{"formula": "GaInPSb", "sg": "#8", "xc": "PET-OMAD-S (machine-learned potential)", "highest zone-centre vibration of the computed cell [cm⁻¹]": 332.9}
{"formula": "magnesium metasilicate", "sg": "#12", "xc": "PET-OMAD-S (machine-learned potential)", "volume [Å³/atom]": 10.0, "measured": "MgSiO3 (Pbca): volume = 10.41 Å³/atom (diffraction)"}
{"formula": "half-Heusler CoSbZr", "xc": "WC", "theoretical band gap [eV]": 1.06}
{"formula": "cesium zinc phosphide (CsZnP)", "sg": "#187", "xc": "MACE-MPA-0+D3(BJ) (machine-learned potential)", "remark": "without LO-TO splitting", "highest zone-center phonon frequency [cm-1]": 284}
{"formula": "Ba3Mg2As4", "sg": "C2/m", "xc": "SOGGA", "bulk modulus [GPa]": 44}
{"formula": "Be4Pb2S3Se3", "sg": "#156", "xc": "DFT (r2SCAN)", "volume [Å³/atom]": 21.2}
{"formula": "mercury zinc sulfide (HgZn2S3)", "sg": "#44", "xc": "DFT (r2SCAN)", "formation energy [eV/atom]": -0.73}
{"formula": "yttrium hafnium niobium oxide (YHf2NbO8)", "sg": "#82", "xc": "MACE-MPA-0 (machine-learned potential)", "lowest optical phonon at the zone centre (negative if imaginary) [cm⁻¹]": 89.69}
{"formula": "cubic barium fluoride", "sg": "#225", "xc": "HSE06+BSE", "binding energy of the lowest direct exciton [eV]": 1.276, "energy of the lowest bright exciton [eV]": 7.600, "refractive index at 589 nm with excitons": 1.625, "measured": "refractive index = 1.5 (at 2500 nm)"}
{"formula": "In2TaAsO8", "sg": "Cmmm", "xc": "SevenNet-l3i5 (machine-learned potential)", "volume [Å³/atom]": 12.1}
{"formula": "Be-Sc compound Be5Sc", "sg": "#191", "xc": "DFT (r2SCAN)", "density [g/cm³]": 2.387, "mean distance to the nearest neighbour [Å]": 2.262, "lattice constant a [Å]": 4.537, "lattice constant c [Å]": 3.513, "mean distance from the Sc site to its 18 nearest neighbours [Å]": 2.786, "measured": "density = 2.381 g/cm³ (X-ray density), a = 4.55, c = 3.5 Å (CaCu5 type)"}
{"formula": "Bi2S3Sb2", "sg": "#166", "xc": "r2SCAN+D3(BJ)", "volume [Å³/atom]": 27.6}